## Hf1 N4 Si2 (P2$_1$/m)
r2SCAN meta-GGA results
density: 5.647 g/cm³
mean distance to the nearest neighbour: 1.775 Å
lattice constant a: 7.847 Å
lattice constant b: 3.051 Å
lattice constant c: 7.900 Å
β of the conventional cell: 115.3 °

## ordered WS$_{0.5}$Se$_{1.5}$ (P-3m1)
PBE+D3(BJ) results
density: 9.161 g/cm³
mean distance to the nearest neighbour: 2.494 Å
lattice constant a: 3.248 Å
lattice constant c: 25.27 Å

## LiNiO2 (P4/mmm)
DFT (PBEsol) results
density: 5.265 g/cm³
mean distance to the nearest neighbour: 1.897 Å
lattice constant a: 2.849 Å
lattice constant c: 3.794 Å
mean distance from the Ni site to its 6 nearest neighbours: 1.975 Å
expt.: LiNiO2 (rhombohedral CsCl2I type, R-3m): density = 4.81 g/cm³

## Be1 La3 P1 S4 (P-43m), +1% biaxial strain in the (001) plane
DFT (PBEsol) results
density: 4.296 g/cm³
mean distance to the nearest neighbour: 2.451 Å
shortest distance from S to its first shell of neighbours: 2.091 Å
longest distance from S to its first shell of neighbours: 2.091 Å
strain normal to the (001) plane: -1.104 %

## ordered Sn$_{0.5}$Ge$_{0.5}$Te (Pmc2$_1$)
rev-vdW-DF2 results
density: 6.180 g/cm³
mean distance to the nearest neighbour: 2.839 Å
lattice constant a: 4.319 Å
lattice constant b: 4.645 Å
lattice constant c: 11.96 Å
mean distance from the Te site to its 3 nearest neighbours: 2.915 Å

## Hf1 Nb1 O6 Sr2 (P4/mmm)
DFT (PBE) results
density: 6.532 g/cm³
mean distance to the nearest neighbour: 2.213 Å
lattice constant a: 4.097 Å
lattice constant c: 8.221 Å
mean distance from the Sr site to its 12 nearest neighbours: 2.900 Å

## Fe2 La1 O6 Ti1 (P3m1)
DFT (PBE) results
density: 5.611 g/cm³
mean distance to the nearest neighbour: 2.099 Å
lattice constant a: 3.616 Å
lattice constant c: 10.31 Å
mean distance from the Fe site to its first shell of neighbours: 2.173 Å

## C5HfN8 (I-4)
DFT (PBEsol) results
density: 4.663 g/cm³
mean distance to the nearest neighbour: 1.394 Å
lattice constant a: 6.745 Å
lattice constant c: 5.489 Å
mean distance from the Hf site to its 4 nearest neighbours: 2.067 Å

## zirconium silicate (C222$_1$)
DFT (PBE) results
density: 2.362 g/cm³
mean distance to the nearest neighbour: 1.737 Å
lattice constant a: 11.29 Å
lattice constant b: 11.40 Å
lattice constant c: 8.011 Å
mean distance from the Zr site to its 4 nearest neighbours: 1.960 Å
expt.: ZrSiO4 (zircon, I41/amd): density = 4.68 g/cm³ (298 K, approximate)

## CdI2-type cobalt(II) bromide
rev-vdW-DF2 results
density: 5.105 g/cm³
mean distance to the nearest neighbour: 2.565 Å
lattice constant a: 3.680 Å
lattice constant c: 6.066 Å
mean distance from the Co site to its 6 nearest neighbours: 2.565 Å
expt.: density = 4.91 g/cm³ (hexagonal, 298 K), a = 3.728 Å (CdI2 type)

## cubic double perovskite strontium chromium rhenium oxide, +0.5% biaxial strain in the (001) plane
DFT (PBE) results
remark: doubtful
density: 6.897 g/cm³
mean distance to the nearest neighbour: 2.130 Å
shortest distance from Sr to its first shell of neighbours: 2.784 Å
longest distance from Sr to its first shell of neighbours: 2.796 Å
strain normal to the (001) plane: -0.365 %

## cadmium indium sulfide (Aem2)
r2SCAN meta-GGA results
density: 4.262 g/cm³
mean distance to the nearest neighbour: 2.465 Å
lattice constant a: 8.101 Å
lattice constant b: 8.065 Å
lattice constant c: 11.22 Å
expt.: CdIn2S4 (spinel, Fd-3m): density = 4.93 g/cm³

## ordered Zr$_{0.25}$Ti$_{0.75}$S$_2$ (P-4m2)
r2SCAN meta-GGA results
density: 3.193 g/cm³
mean distance to the nearest neighbour: 2.397 Å
lattice constant a: 4.898 Å
lattice constant c: 10.65 Å
mean distance from the S site to its 3 nearest neighbours: 2.450 Å

## Li1 O2 V1 (R3m)
DFT (PBE) results
remark: doubtful
density: 4.285 g/cm³
mean distance to the nearest neighbour: 2.028 Å
lattice constant a: 2.780 Å
lattice constant c: 15.61 Å
mean distance from the V site to its 6 nearest neighbours: 2.013 Å
expt.: Li1 O2 V1 (R-3m): density = 4.4 g/cm³

## C1 N2 V1 Zr2 (P-3m1)
DFT (PBE) results
remark: doubtful
density: 6.701 g/cm³
mean distance to the nearest neighbour: 2.222 Å
lattice constant a: 3.198 Å
lattice constant c: 7.652 Å
mean distance from the Zr site to its 6 nearest neighbours: 2.289 Å

## Ba2 Mn1 O6 Ti1 (Fm-3m)
DFT (PBEsol) results
remark: not the ground state
density: 6.537 g/cm³
mean distance to the nearest neighbour: 2.105 Å
lattice constant a: 7.836 Å
mean distance from the Ba site to its 12 nearest neighbours: 2.770 Å

## Ga1 In2 N6 Sc3 (C2/m)
DFT-LDA results
density: 6.431 g/cm³
mean distance to the nearest neighbour: 2.183 Å
lattice constant a: 10.03 Å
lattice constant b: 4.462 Å
lattice constant c: 6.324 Å
β of the conventional cell: 109.0 °

## C3 N8 Si3 (P-6)
DFT (PBEsol) results
density: 3.370 g/cm³
mean distance to the nearest neighbour: 1.538 Å
lattice constant a: 7.049 Å
lattice constant c: 2.660 Å
mean distance from the C site to its 4 nearest neighbours: 1.512 Å

## InB2N3 (Fmm2)
r2SCAN+rVV10 results
density: 4.566 g/cm³
mean distance to the nearest neighbour: 1.558 Å
lattice constant a: 6.283 Å
lattice constant b: 8.473 Å
lattice constant c: 4.876 Å
mean distance from the In site to its 3 nearest neighbours: 2.031 Å

## ScTa (P4/mmm)
DFT (PBE) results
density: 9.265 g/cm³
mean distance to the nearest neighbour: 2.902 Å
lattice constant a: 2.902 Å
lattice constant c: 4.809 Å
mean distance from the Sc site to its 12 nearest neighbours: 3.074 Å

## Co2 Gd1 (F-43m)
DFT (PBEsol) results
density: 10.56 g/cm³
mean distance to the nearest neighbour: 2.623 Å
lattice constant a: 7.021 Å
mean distance from the Co site to its 6 nearest neighbours: 2.482 Å
expt.: Co2 Gd1 (Laves phase, Fd-3m): density = 9.7 g/cm³

## Co2 Fe1 (I4/mmm)
DFT (PBE) results
density: 8.600 g/cm³
mean distance to the nearest neighbour: 2.457 Å
lattice constant a: 2.494 Å
lattice constant c: 10.78 Å
mean distance from the Co site to its 12 nearest neighbours: 2.497 Å

## PbGeAs2 (R3m)
r2SCAN+D3(BJ) results
density: 5.899 g/cm³
mean distance to the nearest neighbour: 2.504 Å
lattice constant a: 3.964 Å
lattice constant c: 26.66 Å
mean distance from the Ge site to its 4 nearest neighbours: 2.488 Å

## Li6ZnCl8 (Fm-3m)
DFT-LDA results
density: 2.645 g/cm³
mean distance to the nearest neighbour: 2.454 Å
lattice constant a: 9.936 Å
mean distance from the Zn site to its 6 nearest neighbours: 2.421 Å

## Ba2 O6 Pb1 Ti1 (Fm-3m), -3.6% biaxial strain in the (001) plane
DFT (PBEsol) results
density: 7.741 g/cm³
mean distance to the nearest neighbour: 2.123 Å
shortest distance from O to its first shell of neighbours: 1.897 Å
longest distance from O to its first shell of neighbours: 2.223 Å
strain normal to the (001) plane: 2.675 %

## Fe1 Pt3 Si4 (R3)
DFT (PBEsol) results
density: 11.67 g/cm³
mean distance to the nearest neighbour: 2.396 Å
lattice constant a: 6.808 Å
lattice constant c: 8.011 Å
mean distance from the Pt site to its 13 nearest neighbours: 2.757 Å

## C1 O8 Sn3 (R3m)
DFT (PBEsol) results
density: 3.037 g/cm³
mean distance to the nearest neighbour: 1.676 Å
lattice constant a: 5.753 Å
lattice constant c: 28.39 Å
mean distance from the Sn site to its 4 nearest neighbours: 1.921 Å

## Pb2 W1 (P6$_4$22)
DFT (PBE) results
density: 14.54 g/cm³
mean distance to the nearest neighbour: 2.994 Å
lattice constant a: 5.570 Å
lattice constant c: 7.627 Å
mean distance from the Pb site to its 10 nearest neighbours: 3.136 Å

## Hf2GeO6 (P-3m1)
DFT (PBEsol) results
density: 9.612 g/cm³
mean distance to the nearest neighbour: 2.101 Å
lattice constant a: 3.499 Å
lattice constant c: 8.564 Å
mean distance from the Ge site to its 8 nearest neighbours: 2.091 Å

## Ba2 Ce1 Cu3 O7 (Pmmm)
DFT (PBEsol) results
density: 6.888 g/cm³
mean distance to the nearest neighbour: 2.093 Å
lattice constant a: 3.835 Å
lattice constant b: 3.923 Å
lattice constant c: 11.50 Å
mean distance from the Ce site to its 8 nearest neighbours: 2.386 Å

## O6 Pt1 S1 Sr2 (I4/m)
DFT (PBE) results
density: 6.755 g/cm³
mean distance to the nearest neighbour: 1.936 Å
lattice constant a: 5.155 Å
lattice constant c: 9.220 Å
mean distance from the S site to its 6 nearest neighbours: 1.723 Å

## half-Heusler ScPtSb (F-43m)
DFT-LDA results
density: 9.736 g/cm³
mean distance to the nearest neighbour: 2.716 Å
lattice constant a: 6.273 Å
mean distance from the Pt site to its 8 nearest neighbours: 2.716 Å
expt.: a = 6.312 Å (powder)